Ta₅W₄Cu (space group P4/mmm, #123), (110) surface, film thickness 6.8 Å; SOGGA; density of states within about 0.2 eV of the Fermi energy: 1.005 states/eV per atom
Sr₂Ag₂In, film, in (101) orientation,, approximately 9 Å thick, indexed in the ordered unit cell, with Na on the outermost Sr sites; rev-vdW-DF2; workfunction: 3.07 eV
cubic antiperovskite Ca₃GeO, Sc at the Ca position (Sc_Ca), 1/24 substitution; DFT (r2SCAN) (remark: doubtful: a reported test of magnetic order or of stability may not show what is said of it); mean dopant-site bond length (CN = 2): 2.177 Å
Ca₄GeTe₅ (space group I4, #79); DFT (PBEsol); enthalpy of formation: -1.31 eV atom⁻¹
BaIr₂Sn₂, film, in (010) orientation,, film thickness ~12 Å, plane indexed on the ordered lattice; SOGGA; density of states within about 0.2 eV of the Fermi energy: 0.544 states/eV per atom
AgCu4Zn5 (space group P4/mmm), (101) surface, 11.2 Å film; r²SCAN+SOC (remark: doubtful: it includes the strain energy of another functional's geometry); E_surf: 1.44 J/m²
Mg₃NiIn₃Ge₂ (space group P31m, #157), neutral Ge-on-Mg antisite defect (Ge_Mg), calculated in a cell of 27 atoms; DFT-LDA; density of states within about 0.4 eV of the Fermi energy: 0.328 states/eV per atom
CaAuAl₂ (space group Cmcm, #63), (001) surface, film thickness 7.0 Å; DFT (PBEsol); workfunction: 3.86 eV
MgLa₂Ge₂ (space group P4/mbm, #127), neutral vacant Ge site (Va_Ge), 30-atom cell, chemical potentials of the pure elements; PET-OMat-S (machine-learned potential); defect formation enthalpy ΔHf: 2.14 eV
In₃Al₂P₃As₂ (space group Imm2, #44), (100) surface, film thickness 8.2 Å; sX-LDA; electron affinity: 4.11 eV
MgSc₂Hf (space group P4/mmm, #123), (110) surface, film thickness 11.3 Å; r²SCAN+SOC; density of states within about 0.2 eV of the Fermi energy: 1.240 states/eV per atom
BaNi₂SnSb (space group P4/nmm, #129); r²SCAN+SOC; density of states within about 0.4 eV of the Fermi energy: 0.671 states/eV per atom
La₆CN₂ (space group P1̄, #2), (001) surface, film thickness 8.3 Å; MACE-MPA-0 (machine-learned potential) (remark: doubtful); E_surf: 0.56 J/m²
Mg₂CrCo₃S₈ (space group R3̄m, #166), Zn at the Co position (Zn_Co), 1/6 substitution; DFT (PBEsol) (remark: not the ground state; doubtful: the moment doesn't fit the electron count, so bands are partly filled on this k-mesh); total spin moment per cell: 5.222 μ_B; largest local magnetic moment (spin contribution): 2.510 μ_B
HfSnTe₄ (space group Cmc2₁, #36), neutral vacant Sn site (Va_Sn), calculated in a cell of 36 atoms; r²SCAN+D3(BJ); calculated widest DOS gap near the Fermi level EF: 0.459 eV; calculated E_gap (HOMO-LUMO): 0.000 eV
Hf₂PdSi₂ (space group Immm, #71), Al at the Si position (Al_Si), 1/16 substitution; rev-vdW-DF2; density of states within about 0.4 eV of the Fermi energy: 0.550 states/eV per atom
V₂NiPt₃Si₆ (space group Fmm2, #42); PET-OMat-S (machine-learned potential); mean atomic volume: 15.6 Å^3/atom
epsilon-InSe (space group P6̄m2, #187); r²SCAN+D3(BJ); cell parameter a: 4.023 Å; unit-cell edge length c: 16.88 Å; density: 5.441 g/cm³; average nearest-neighbor distance: 2.645 Å; avg. interlayer spacing: 8.439 Å [measured: a = 4.005, c = 16.64 Å (X-ray diffraction); InSe (rhombohedral, R3m): density 5.59 g/cm³]
stannite-type Cu₂CdSiTe₄, Br at the Te position (Br_Te), 1/16 substitution; DFT (r2SCAN); cell parameter a: 6.137 Å; unit-cell edge length c: 11.97 Å; mean dopant-site bond length (CN = 4): 2.757 Å; per-atom volume change ΔV/V0: 0.580 %
GaAl₇N₄P₄ (space group Cm, #8), neutral vacant P site (Va_P) (site 4 of 4), 48-atom cell, chemical potentials of the pure elements; hybrid DFT (HSE06) (remark: doubtful: it includes the strain energy of another functional's geometry); defect formation enthalpy ΔHf: 1.93 eV
Hf₅Mn₄Fe (space group P4/mmm, #123); DFT (PBEsol); density of states within about 0.2 eV of the Fermi energy: 1.045 states/eV per atom; spin polarisation near the Fermi level: -60.62 %; shear modulus (VRH average): 72.41 GPa; polycrystalline Young's modulus (Hill): 190.3 GPa; C11: 306.1 GPa; C12: 105.2 GPa
Rb₃HCl₂, film, in (112̄0) orientation,, approximately 9 Å thick, {110} in cubic notation, with potassium replacing the outermost rubidium; HSEsol; calculated lowest direct band-gap energy E_dir: 3.683 eV
Fe₂Co₄NiPd₃ (space group P1, #1); DFT (r2SCAN) (remark: doubtful: it includes the strain energy of another functional's geometry); alloy formation enthalpy from the C2/m parent compounds FeCo₂Ni₂ and FeCo₂Pd₂: 15.07 meV per atom
Sc₁₀Sb₃Te₃ (space group P6̄2m, #189), Lu at the Sc position (Lu_Sc) (next to 3 Sb, 2 Sc and 3 Te), 1/20 substitution; DFT (PBEsol); ΔE_sub: 0.33 eV